monoclinic FeCoSnSi3 (No. 5) / PBEsol / theoretical VBM–CBM gap: 0.00 eV
tetragonal LaRu2SiAs (No. 107) / PET-MAD-S 1.6 (machine-learned potential) / incompressibility: 103 GPa
HfFeGa5 (P4/mmm) / HSE12s / electronic DOS in a window of about ±0.2 eV centered on the Fermi energy: 0.263 states/eV per atom
KAuCl2 (R-3m) / PBEsol / elastic stiffness c11: 11.19 GPa / elastic stiffness c12: 8.16 GPa / elastic stiffness c13: 10.81 GPa / elastic stiffness c33: 24.03 GPa / elastic stiffness c44: 0.36 GPa
triclinic AuPSe4 (No. 2) / r2SCAN+rVV10+SOC / heat of formation: -0.07 eV/atom
tetragonal gallium arsenide (No. 129) / r2SCAN+rVV10 (remark: doubtful: it relaxed to a cell whose proportions differ from the given one's by over 8%) / electronic DOS in a window of about ±0.2 eV centered on the Fermi energy: 0.204 states/eV per atom / Fermi velocity averaged over the Fermi surface: 4.412 10⁵ m/s
stannite copper cadmium tin sulfide (No. 121) / PET-MAD-S 1.6 (machine-learned potential) (remark: without LO-TO splitting) / ω_max(Γ): 330 1/cm
orthorhombic Ru3CN2 (No. 38), in the Ta3CN2 lattice / r²SCAN / lowest optical phonon frequency at Γ (imaginary shown as negative): -176.8 1/cm
rhombohedral KBr2Cl (No. 166) / PET-OMAD-S (machine-learned potential) / elastic stiffness c11: 10.88 GPa / elastic stiffness c12: 10.20 GPa / elastic stiffness c13: 8.24 GPa / elastic stiffness c33: 18.99 GPa / elastic stiffness c44: 0.05 GPa / ω_max(Γ) of the simulation cell: 211.2 1/cm
orthorhombic IrSi2 (No. 58) / HSE12s / electronic DOS in a window of about ±0.4 eV centered on the Fermi energy: 0.238 states/eV per atom
tetragonal V5TaIr2 (No. 115) / PBEsol / elastic stiffness c33: 468.7 GPa / elastic stiffness c44: 104.8 GPa / VRH Poisson's ratio: 0.287 / longitudinal sound speed in the polycrystalline material: 5.901 km/s / vt (polycrystal): 3.228 km/s / elastic Debye temperature θD: 446.0 K
cubic ZrPt4Sn (No. 216), in the ZrNi4Sn lattice / PBEsol (remark: without LO-TO splitting) / ω_max(Γ): 449 1/cm
InGa2AlSb4 (Amm2), -3% biaxial strain in the (100) plane / r2SCAN+D4 / theoretical VBM–CBM gap: 0.35 eV
GaAl2P2As (P3m1), at 0.5 GPa / r²SCAN / lowest optical phonon frequency at Γ (imaginary shown as negative): 70.67 1/cm / mean κ_lat (T = 300 K): 47.48 W/mK / phonon thermal conductivity perpendicular to the c-axis at 300 K: 53.00 W/mK / c-axis phonon thermal conductivity κph at T = 300 K: 36.42 W/mK / mean phonon thermal conductivity κph at 300 K, excluding phonon-isotope scattering: 48.25 W/mK
C54-titanium disilicide, [100] axis strained uniaxially by -1.2% / HSE06 / theoretical VBM–CBM gap: 0.00 eV [observed: unstrained TiSi2 (Fddd): band gap 0 eV (a metal, no gap)]
scheelite lutetium niobate, +1% equibiaxial strain in (001) / PBEsol / static εr: 22.6 [observed: unstrained LuNbO4 (C2/c): static permittivity 17.4 (ceramic, microwave frequency (GHz))]
hcp ruthenium, [1-100] axis strained uniaxially by +2% / PBEsol / atomic volume: 13.5 Å³ per atom [observed: unstrained Ru (P63/mmc): volume 13.55 Å³/atom (diffraction)]
monoclinic Cu2In2SeSTe2 (No. 5) / PBEsol (remark: doubtful: the gap is so narrow that the bands may be crossed or inverted) / theoretical VBM–CBM gap: 0.04 eV
trigonal HfSnSSe3 (No. 156) / GLLB-SC / direction-averaged hole mass mh (harmonic mean): 0.318 m₀
orthorhombic KCuS (No. 63) / MACE-MPA-0 (machine-learned potential) / lowest optical phonon frequency at Γ (imaginary shown as negative): 55.91 1/cm
cubic ZnCo2Ga (No. 225) / HSE06 / atomic volume: 11.4 Å³ per atom
tetragonal Cu2InAuSn2 (No. 115) / SevenNet-0 (machine-learned potential) / atomic volume: 21.0 Å³ per atom
L10 VRh / MACE-MPA-0 (machine-learned potential) / lowest optical phonon frequency at Γ (imaginary shown as negative): 118.5 1/cm
orthorhombic titanium monosilicide (No. 63) / PBEsol / electrical resistivity at 300 K: 14.7 μΩ-cm [observed: TiSi (orthorhombic, Pnma): resistivity 63 μΩ cm]
CdThF6 (Fm-3m) / optB86b-vdW (remark: doubtful: it includes the strain energy of another functional's geometry) / heat of formation: -3.40 eV/atom
chalcopyrite CuGaSe2 (I-42d), +0.5% biaxial strain in the (100) plane / r2SCAN+D4 / strain energy Es: 0.296 meV per atom / average in-plane stress (tensile positive): 0.439 GPa
tetragonal CsAgCdTe2 (No. 119) / r²SCAN / conduction-band effective mass: 0.20 m₀
cubic MgZnSi (No. 216) / HSE06 / electronic DOS in a window of about ±0.2 eV centered on the Fermi energy: 0.127 states/eV per atom / G_VRH: 33.95 GPa / E_VRH: 87.49 GPa / elastic stiffness c11: 100.2 GPa / elastic stiffness c12: 53.20 GPa / elastic stiffness c44: 43.42 GPa
rhombohedral GeSiC2 (No. 160), pressure: 15 GPa / LMBJ / theoretical VBM–CBM gap: 0.91 eV
rhombohedral FeCo4 (No. 166) / PET-OMat-S (machine-learned potential) / atomic volume: 11.0 Å³ per atom
orthorhombic In6AsSb5 (No. 25) / r²SCAN / calculated density: 5.574 g/cm³ / avg. NN distance rNN: 2.776 Å / cell length a: 4.585 Å / length of lattice vector b: 13.79 Å / unit-cell edge length c: 6.469 Å / average In-site bond length (4 nearest neighbors): 2.809 Å
monoclinic AsSb3Se3Te3 (No. 6) / r2SCAN+rVV10 / theoretical VBM–CBM gap: 0.26 eV